{"formula": "Si15C13O4", "sg": "I-4m2, no. 119", "xc": "G0W0@r2SCAN", "quasi-particle gap from single-shot GW [eV]": 3.01}
{"formula": "Cu2HgSnTe4", "sg": "Pc", "case": "no spin", "xc": "r2SCAN+rVV10", "average volume per atom [A^3/atom]": 29.7}
{"formula": "CrMgO4", "sg": "C2/m, no. 12", "xc": "r2SCAN", "total magnetic moment per atom [Bohr magnetons per atom]": 0.00}
{"formula": "Ga3Sr2Ge(012)", "sg": "Fmmm, no. 69", "xc": "r2SCAN", "electron work function [eV]": 3.54}
{"formula": "Os2AsP3", "sg": "Pm, no. 6", "xc": "r2SCAN+rVV10", "formation energy from the elements [eV per atom]": -0.52}
{"formula": "CdCaGe2N4", "sg": "Pc, no. 7", "xc": "HSE06", "computed energy band gap [eV]": 2.73}
{"formula": "NOF", "sg": "P2_12_12_1, no. 19", "xc": "r2SCAN+rVV10", "average volume per atom [A^3/atom]": 13.4}
{"formula": "Mg3Y4S9", "sg": "I4_1/amd, no. 141", "xc": "r2SCAN", "total magnetic moment per atom [Bohr magnetons per atom]": 0.00}
{"formula": "Cd5H2F12", "sg": "C2/m, no. 12", "xc": "HSE06+D3", "formation energy from the elements [eV per atom]": -2.14}
{"formula": "ScSb3Se6", "sg": "P2_1/c, no. 14", "xc": "r2SCAN+rVV10", "shear modulus [GPa]": 13, "modulus of elasticity [GPa]": 35}
{"formula": "TiInCuS4", "sg": "P4_122, no. 91", "xc": "r2SCAN+rVV10", "shear modulus [GPa]": 36, "modulus of elasticity [GPa]": 96}
{"formula": "hexagonal Dy(OH)3", "sg": "P63/m", "xc": "r2SCAN+rVV10", "formation energy from the elements [eV per atom]": -2.17}
{"formula": "V4Zr4Ge3Si", "sg": "P4mm, no. 99", "xc": "r2SCAN", "average volume per atom [A^3/atom]": 17.0}
{"formula": "Ta2VB4", "sg": "Immm", "case": "(114) surface", "xc": "r2SCAN", "surface energy per unit area [J/m2]": 3.12}
{"formula": "ThCr7Ba8F48", "sg": "R-3, no. 148", "xc": "HSE06", "remark": "the magnetic order is undecided", "total magnetic moment per atom [Bohr magnetons per atom]": 0.22}
{"formula": "Nb2Pt3S8", "sg": "Pbam", "case": "(110) surface", "xc": "r2SCAN+rVV10", "VBM depth below vacuum [eV]": 5.58}
{"formula": "TaCa2Na3O6(103)", "sg": "Fddd, no. 70", "xc": "r2SCAN", "remark": "on (103), nearest to Ca and O", "final-state energy for H2 dissociation onto adjacent sites (r2SCAN) [eV]": -0.25}
{"formula": "ZnMgO2", "sg": "P4/mmm, no. 123", "xc": "r2SCAN", "formation energy from the elements [eV per atom]": -2.25}
{"formula": "SnIn5Cu2Ni", "sg": "P4/mbm, no. 127", "xc": "r2SCAN", "remark": "−1.20 eV and −0.96 eV on other faces", "ΔE_COOH* (r2SCAN) [eV]": -0.86}
{"formula": "SnF2", "sg": "Pbcn, no. 60", "xc": "r2SCAN", "average volume per atom [A^3/atom]": 17.5, "measured": "SnF2 (P212121): volume 18.11 Å³/atom (diffraction)"}
{"formula": "AlCa3O(211)", "sg": "Pm-3m, no. 221", "xc": "r2SCAN", "electron work function [eV]": 2.81}
{"formula": "Al8Fe3", "sg": "C2/c, no. 15", "xc": "r2SCAN", "shear modulus [GPa]": 93, "modulus of elasticity [GPa]": 220}
{"formula": "RbY2InSe4", "sg": "P2/m", "xc": "r2SCAN+rVV10", "total magnetic moment per atom [Bohr magnetons per atom]": 0.00}
{"formula": "SnGe2", "sg": "I4_1/amd, no. 141", "xc": "r2SCAN", "shear modulus [GPa]": 39, "modulus of elasticity [GPa]": 96}